First-principles data

DFT (r2SCAN) gives CaPd3Si2 (C2/m) an average volume per atom of 16.8 Å³ per atom.
DFT (r2SCAN) gives DyAs (dysprosium monoarsenide) (#225) an average volume per atom of 24.4 Å³ per atom. In the lab, it shows a volume of 24.14 Å³/atom (diffraction).
rev-vdW-DF2 gives LiAlSnS4 (#82) an average volume per atom of 22.8 Å³ per atom.
DFT (PBEsol) gives Nd4AsTe3 (#65) an average volume per atom of 29.8 Å³ per atom.
hybrid DFT (HSE06) predicts that Tl4V2O7 (P-3m1) has an average volume per atom of 18.9 Å³ per atom. Experiment gives Tl4V2O7 (P-3m1) a volume of 18.17 Å³/atom (293 K, diffraction).
hybrid DFT (HSE06) predicts that MgZrO3 (magnesium zirconium trioxide) (#148) has an average volume per atom of 11.6 Å³ per atom.
r2SCANh predicts that Nb2MoO8 (#1) has an average volume per atom of 14.0 Å³ per atom.
DFT (r2SCAN) gives CuGaGeS4 (#82) an average volume per atom of 20.1 Å³ per atom.
DFT (r2SCAN) gives wurtzstannite Cu2HgGeS4 an average volume per atom of 19.9 Å³ per atom. When Cu2HgGeS4 (I-42m) is measured, the volume is 19.84 Å³/atom (diffraction).
DFT (r2SCAN) predicts that Ta8Fe (#139) has an average volume per atom of 17.3 Å³ per atom.
r2SCAN+rVV10 predicts that ThO2 (Fm-3m) has an average volume per atom of 14.5 Å³ per atom. In experiments on it, the volume is 14.57 Å³/atom (diffraction).
DFT (r2SCAN) predicts that Fe4AlGe (#12) has an average volume per atom of 12.4 Å³ per atom.
hybrid DFT (HSE06) gives NaSnSbTe3 (#156) an average volume per atom of 31.9 Å³ per atom.
rev-vdW-DF2 gives AgCuAl2S4 (#82) an average volume per atom of 19.8 Å³ per atom.
DFT (r2SCAN) predicts that C15 LaRh2 has an average volume per atom of 18.7 Å³ per atom. In the lab, LaRh2 (Fd-3m) shows a volume of 18.49 Å³/atom (diffraction).
DFT (r2SCAN) gives ZnIn2SnP4 (#82) an average volume per atom of 24.1 Å³ per atom.
HSE06+D3 predicts that Nd4O4Se3 (#38) has an average volume per atom of 19.2 Å³ per atom. When it is measured, the volume is 19.66 Å³/atom (293 K, diffraction).
hybrid DFT (HSE06) predicts that Sr3BiN (#221) has an average volume per atom of 28.4 Å³ per atom.
DFT (r2SCAN) predicts that LiGaMo2O8 (#2) has an average volume per atom of 13.0 Å³ per atom. Measurements on it find a volume of 12.93 Å³/atom (293 K, diffraction).
DFT (r2SCAN) predicts that In2TeSe (#187) has an average volume per atom of 34.0 Å³ per atom.
r2SCAN+rVV10 predicts that zinc orthosilicate-III (#62) has an average volume per atom of 12.2 Å³ per atom. Experimentally, Zn2SiO4 (R-3) has a volume of 12.46 Å³/atom (diffraction).
DFT (r2SCAN) gives CaPd4Te2 (#136) an average volume per atom of 19.8 Å³ per atom.
DFT (r2SCAN) gives Ag2InGaTe4 (#82) an average volume per atom of 32.3 Å³ per atom.
r2SCANh gives wolframite-type magnesium wolframate (#13) an average volume per atom of 10.8 Å³ per atom. In experiments on it, the volume is 11.00 Å³/atom (diffraction).
HSE06+D3 gives In2S3 (diindium trisulfide) (#166) an average volume per atom of 21.4 Å³ per atom. As measured, In2S3 (R-3c) has a volume of 21.83 Å³/atom (diffraction).
DFT (r2SCAN) predicts that Hf3Si2 (#127) has an average volume per atom of 17.9 Å³ per atom.
r2SCAN+rVV10 predicts that Mg2CdSeS2 (#36) has an average volume per atom of 24.4 Å³ per atom.
r2SCAN+rVV10 gives MgAl2Se4 (R-3m) an average volume per atom of 24.0 Å³ per atom.
r2SCAN+rVV10 gives SnSb4Se5S2 (P-3m1) an average volume per atom of 26.2 Å³ per atom.
r2SCAN+rVV10 predicts that ErAgTe2 (#156) has an average volume per atom of 30.8 Å³ per atom.
r2SCAN+U predicts that Gd2W3O12 (gadolinium tungstate) (#60) has an average volume per atom of 21.9 Å³ per atom.
r2SCAN+rVV10 gives Cd3ZnSe4 (#121) an average volume per atom of 26.8 Å³ per atom.